First-principles data

With r2SCAN+D3, we obtain for AuCu3-type LaPd3 an a-axis lattice constant of 4.172 Å. Experiment gives LaPd3 (Pm-3m) a = 4.233 Å (ordered Cu3Au type).

With optB88-vdW, we obtain for Tl2O (R-3m) an enthalpy of formation of -0.69 eV/atom. As measured, it has a formation enthalpy of -0.6174 eV/atom (298 K).

With revPBE+D3, we obtain for zinc-blende ZnS (F-43m) a polycrystalline shear modulus G of 31.9 GPa, a Young's modulus of a randomly oriented polycrystal of 84.2 GPa, a ν_iso of 0.320, a single-crystal elastic constant C11 of 103 GPa, a single-crystal elastic constant C12 of 65.7 GPa and a single-crystal elastic constant C13 of 65.7 GPa. Experiment gives it a shear modulus of 31.5 GPa (sphalerite, 298 K), a Young's modulus of 75 GPa (zincblende), a Poisson's ratio of 0.28 (Cleartran grade), a C11 of 107.9 GPa (cubic, single crystal, 298 K) and a C12 of 62.7 GPa (zinc blende).

With PBE+D3, we obtain for beta-CdP2 (P43212) an a-axis lattice constant of 5.274 Å and a cell parameter along the c axis of 19.767 Å. When CdP2 (P43212) is measured, a = 5.29, c = 19.74 Å (tetragonal, ZnP2 type).

Calculations on spinel FeCr2O4 with PBE0 yield a cell volume per atom of 10.5 Å³/atom. When it is measured, the volume is 10.50 Å³/atom (diffraction).

With LAK, we obtain for HoIr (Pm-3m) (remark: in its own antiferromagnetic order; 4f moments left out) a net magnetic moment μ of 0.00 Bohr magnetons per atom.

With r2SCAN0, we obtain for Tl2Te3 (Cc) (on the r2SCAN+rVV10 structure) a theoretical band gap E_g of 1.39 eV. As measured, Tl2Te3 (C2/c) has a band gap of 0.7 eV.

With optB86b-vdW, we obtain for pyrite FeS2 a theoretical smallest valence-to-conduction band separation at the same k-point of 0.42 eV.

Calculations on Lu (P63/mmc) with vdW-DF2 yield a polycrystalline shear modulus G of 29.8 GPa, a Young's modulus of a randomly oriented polycrystal of 73.6 GPa, a ν_iso of 0.236, a single-crystal elastic constant C11 of 87.2 GPa, a single-crystal elastic constant C12 of 28.9 GPa and a single-crystal elastic constant C13 of 23.8 GPa. As measured, Lu (P63/mmc) has a shear modulus of 27.2 GPa (single crystal, Hill average of measured single-crystal constants), a Young's modulus of 68.6 GPa, a Poisson's ratio of 0.27, a C11 of 86.2 GPa (295 K, measured values compiled by Hearmon), a C12 of 32 GPa (single crystal) and a C13 of 28.1 GPa (hcp, single crystal, 147.4 K).

Calculations on HoPt2 (Fd-3m) with DFT-LDA yield a cell volume per atom of 17.6 Å³/atom. When HoPt2 (Fd-3m) is measured, the volume is 18.19 Å³/atom (diffraction).

With PBE+D3, we obtain for Ni3(BO3)2 kotoite (remark: D3 may have made this false; in its own antiferromagnetic order) a net magnetic moment μ of 0.00 Bohr magnetons per atom.

With vdW-DF-cx, we obtain for Tl6SeI4 (P4/mnc) a theoretical smallest valence-to-conduction band separation at the same k-point of 1.32 eV. As measured, it has a band gap of 1.86 eV.

Calculations on orpiment (As2S3) (on the r2SCAN+rVV10 structure) with G0W0@PBE yield a theoretical smallest valence-to-conduction band separation at the same k-point of 3.01 eV. In the lab, As2S3 (phase not stated) shows a smallest direct gap of 2.9 eV (single crystal, optical absorption and reflectivity).

Calculations on Mn3Ta2O8 (I41/a) with r2SCAN+rVV10 yield a site-resolved spin magnetic moment of Mn of 4.20 Bohr magnetons.

Calculations on GdN (Fm-3m) with r2SCAN+rVV10 yield a cell volume per atom of 15.2 Å³/atom. Experimentally, GdN (Fm-3m) has a volume of 15.62 Å³/atom (diffraction).

Calculations on SmPd2Al3 (P6/mmm) with PBE+D3 yield an enthalpy of formation of -0.84 eV/atom.

With r2SCAN+rVV10, we obtain for cubic ZrO2 (Fm-3m) a cohesive energy of 7.65 eV/atom. When ZrO2 (phase not stated) is measured, the cohesive energy is 7.7 eV per atom (heat of atomization, solid oxide).

Calculations on orthorhombic LaInO3 with DFT (PBEsol) yield an enthalpy of formation of -2.57 eV/atom.

Calculations on B1 LiH with revPBE+D3 yield a single-crystal elastic constant C33 of 124 GPa, a single-crystal elastic constant C44 of 56.7 GPa and a single-crystal elastic constant C66 of 56.7 GPa. When it is measured, the C44 is 45.01 GPa (single crystal, 298 K, natural Li isotopes, adiabatic).

With DFT (PBE), we obtain for Rb3Ti3O(PO4)3(P2O7) (Pca21) an enthalpy of formation of -2.53 eV/atom.

Calculations on monoclinic Bi3FeMo2O12 with r2SCANh yield an enthalpy of formation of -1.77 eV/atom.

With B3LYP, we obtain for tetragonal CaWO4 an optical dielectric constant of 3.36. Experimentally, it has an electronic permittivity of 3.65 (scheelite, in the basal plane).

Calculations on CdCl2-type CoCl2 with B3LYP (remark: it relaxed far from the starting structure) yield an a-axis lattice constant of 3.645 Å and a cell parameter along the c axis of 24.679 Å. Experiment gives it a = 3.55 Å.

With DFT-LDA, we obtain for RbTbSe2 (R-3m) an a-axis lattice constant of 4.132 Å and a cell parameter along the c axis of 23.206 Å. In the lab, it shows a = 4.22, c = 23.631 Å (153 K, X-ray diffraction).